Simulation summary

According to MACE-MPA-0 (machine-learned potential), W2CrMo in P4/mmm has a mean atomic volume of 14.9 Å^3/atom.
According to PET-OMat-S (machine-learned potential), TiTaMo4 in Cmmm has a mean atomic volume of 16.2 Å^3/atom.
At the DFT-PBEsol level, Pd5Cu4 in I4/mmm ((100) in-plane biaxial strain of +2%) shows a mean atomic volume of 13.5 Å^3/atom.
According to PET-OMat-S (machine-learned potential), Pd4In3Sn2 in C2/m has a mean atomic volume of 20.9 Å^3/atom.
According to DFT-r2SCAN, Ga2AlB2As5 in R3m (R3m order with 30% unlike pairs) has a mean atomic volume of 19.1 Å^3/atom.
At the rigid-ion Morse (force field) level, CaZrSiGeO7 in P1 ((001) in-plane biaxial strain of -2.4%) shows a mean atomic volume of 12.8 Å^3/atom.
In experiments on Cu3P (P63cm), the volume is 12.48 Å³/atom (diffraction). At the DFT-HSE06 level, Cu3P in Pm-3m shows a mean atomic volume of 21.4 Å^3/atom.
In experiments on unstrained PrMo2Si2C (P4/mmm), the volume is 16.01 Å³/atom (295 K, diffraction). At the r2SCAN+rVV10 level, PrMo2Si2C in P4/mmm ((001) in-plane biaxial strain of -2.25%) shows a mean atomic volume of 15.6 Å^3/atom.